Simulation summary

When wurtzite GaN in P63mc (on the r2SCAN structure) is calculated with HSE06, the calculated minimum direct band gap is 3.20 eV. Measurements on it find a band gap of 3.39 eV (bulk).
We ran B3LYP on Cr₂(SO₄)₃ in R3̄, No. 148 and found that its calculated minimum direct band gap is 4.89 eV.
We ran r²SCANh on rutile GeO₂ in P4₂/mnm, No. 136 and found that its calculated minimum direct band gap is 3.67 eV. In experiments on it, the band gap is 4.6 eV (rutile).
When K2Si2O5 in Cc is calculated with r²SCAN0, the calculated minimum direct band gap is 7.29 eV.
When NiCO3 in R-3c is calculated with HSEsol, the calculated minimum direct band gap is 5.27 eV.
When AgTe in Pnma (on the r2SCAN+rVV10 structure) is calculated with PBE0, the calculated minimum direct band gap is 1.43 eV. As measured, it has a band gap of 0.73 eV (orthorhombic).
We ran QSGW on Li2MoO3(TeO3) in P21/c (on the r2SCAN structure) and found that its calculated minimum direct band gap is 6.12 eV.
When TlTaS3 in Pnma is calculated with r2SCAN, the calculated minimum direct band gap is 0.74 eV. As measured, it has an optical gap of 0.78 eV (at an unstated temperature).
We ran HSEsol on Na₂CdGe₂Se₆ in Cc, No. 9 and found that its calculated minimum direct band gap is 2.44 eV.
We ran G0W0 from r²SCAN on weissbergite (TlSbS2) in P-1 (on the r2SCAN+rVV10 structure) and found that its calculated minimum direct band gap is 2.20 eV. In the lab, it shows a smallest direct gap of 1.69 eV (300 K, reflectivity).
When Tl₃TaS₄ in I4̄3m, No. 217 is calculated with revPBE, the calculated minimum direct band gap is 2.59 eV. Experimentally, Tl3TaS4 (I-43m) has a band gap of 2.6 eV.
We ran DD-r²SCANH with spin-orbit coupling on cotunnite-type BaBr₂ (geometry from r2SCAN plus rVV10 nonlocal correlation) and found that its calculated minimum direct band gap is 6.42 eV.
We ran mBJ on CsGdHgSe₃ in Cmcm, No. 63 (geometry from r2SCAN plus rVV10 nonlocal correlation) and found that its calculated minimum direct band gap is 1.52 eV. In the lab, CsGdHgSe3 (Cmcm) shows a band gap of 2.53 eV (orthorhombic, single crystal, (001) face).
We ran LC-ωPBE on TlHgCl₃ in Pnma, No. 62 (geometry from r2SCAN plus rVV10 nonlocal correlation) and found that its calculated minimum direct band gap is 8.40 eV. When it is measured, the band gap is 2.74 eV (single crystal, 292 K, optical absorption edge).
We ran vdW-DF2 on cotunnite-type PbBr₂ in Pnma, No. 62 and found that its calculated minimum direct band gap is 2.96 eV. Measurements on it find an optical gap of 3.93 eV (8 K, two-photon excitation spectroscopy).
When Bi2Hg3S2Cl8 in C2/m is calculated with SCAN, the calculated minimum direct band gap is 3.33 eV. In the lab, Bi2Hg3S2Cl8 (C2/m) shows an optical gap of 3.26 eV (at an unstated temperature, by optical measurement).
We ran PBE+U on tetragonal FeTe and found that its calculated minimum direct band gap is 1.76 eV.
We ran PBE on Tl₆SeI₄ in P4/mnc, No. 128 and found that its calculated minimum direct band gap is 1.73 eV. When it is measured, the band gap is 1.86 eV (tetragonal, direct).
When Cs₂AgInCl₆ double perovskite in Fm3̄m, No. 225 (geometry from r2SCAN plus rVV10 nonlocal correlation) is calculated with r²SCANh, the calculated minimum direct band gap is 2.32 eV.
When Ga4SnS7 in Pc is calculated with r2SCAN, the calculated minimum direct band gap is 2.90 eV. Experimentally, Ga4SnS7 (Pc) has a band gap of 3.1 eV (monoclinic).
We ran PBE0 on Cs3Bi2I6Cl3 in P-3m1 (on the r2SCAN+rVV10 structure) and found that its calculated minimum direct band gap is 3.32 eV. When Cs3Bi2I6Cl3 (P-3m1) is measured, the optical gap is 2.07 eV.
When rock-salt SrTe (geometry from r2SCAN plus rVV10 nonlocal correlation) is calculated with QSGW, the calculated minimum direct band gap is 4.52 eV. When it is measured, the smallest direct gap is 3.6 eV (optical spectroscopy).
We ran optB86b-vdW on zinc-blende CdS and found that its calculated minimum direct band gap is 1.01 eV. As measured, it has a band gap of 2.42 eV (sphalerite, 298 K).
We ran HSE06+D3 on TbPO₄ in I4₁/amd, No. 141 (remark: 4f levels left out) and found that its calculated minimum direct band gap is 8.14 eV.